Calculated properties

HSE06 predicts that Cd3HgS2Te2 in No. 156 (at 6 GPa) has a mean atomic volume of 27 Å^3/atom. r2SCAN gives Ba3Mg2Cu2P4 in P-3m1 a mean atomic volume of 24 Å^3/atom. PBEsol predicts that Sc3Ni2Zn intermetallic in No. 123 has a mean atomic volume of 16 Å^3/atom. In the lab, TaV2 (Fd-3m) shows a volume of 15.29 Å³/atom (diffraction). PET-MAD-S 1.6 (machine-learned potential) predicts that C15 TaV2 in No. 227 has a mean atomic volume of 15 Å^3/atom. HSE06 gives AsSbSr4 in No. 123 a mean atomic volume of 37 Å^3/atom. PBEsol gives InGa3P4 (indium gallium phosphide) in No. 156 a mean atomic volume of 21 Å^3/atom. MACE-MPA-0 (machine-learned potential) gives K2NaVO8 (potassium sodium vanadium oxide) in No. 121 (remark: doubtful: it relaxed to a cell whose proportions differ from the given one's by over 8%) a mean atomic volume of 15 Å^3/atom. PET-OMat-S (machine-learned potential) predicts that Ni3In intermetallic in No. 194 (-2.4% uniaxial strain along [1-100]) has a mean atomic volume of 13 Å^3/atom. rMS-RPBEl predicts that Sc3N2 (scandium nitride) in No. 12 has a mean atomic volume of 15 Å^3/atom. HSE03 gives AsN2SbTi4 in No. 187 a mean atomic volume of 13 Å^3/atom. SevenNet-l3i5+D3(BJ) (machine-learned potential) gives AgHgO4P in No. 7 (remark: doubtful: it relaxed to a cell whose proportions differ from the given one's by over 8%) a mean atomic volume of 15 Å^3/atom. PBEsol predicts that Cu4SiP in R-3m has a mean atomic volume of 13 Å^3/atom. When Ba2NiO6Te (R-3m) is measured, the volume is 13.87 Å³/atom (diffraction). PBEsol gives Ba2NiO6Te in No. 225 (remark: not the ground state) a mean atomic volume of 13 Å^3/atom. In the lab, unstrained AlPO4 (P3221) shows a volume of 12.88 Å³/atom (298 K, diffraction). PBEsol gives cristobalite-type AlPO4 in I-4 (+1.5% uniaxial strain along [100]) a mean atomic volume of 16 Å^3/atom. r2SCAN+D3(BJ)-ATM gives RuIr3 intermetallic in No. 139 a mean atomic volume of 14 Å^3/atom. HSE06 gives YPtAg intermetallic in No. 63 a mean atomic volume of 21 Å^3/atom.